Within PET-OMat (a learned potential that was trained on PBE), at its own relaxed structure and not DFT's, D024 ZrPd3 (space group P63/mmc) is found to have a formation energy of -0.82 eV/atom. When it is measured, the formation enthalpy is -337.6 kJ/mol (powder, direct synthesis calorimetry). ZnBr2 (space group I41/acd) was studied in PET-OMat (a learned potential that was trained on PBE), at its own relaxed structure and not DFT's, where its formation energy equals -0.92 eV/atom. Experiment gives ZnBr2 (I41/acd) a formation enthalpy of -328.65 kJ/mol (298.15 K). Within DFT (r2SCAN), RbAuI3 (space group C2/m) is found to have a formation energy of -0.79 eV/atom. Within r2SCANh, β-triniobium octabromide is found to have a formation energy of -1.17 eV/atom.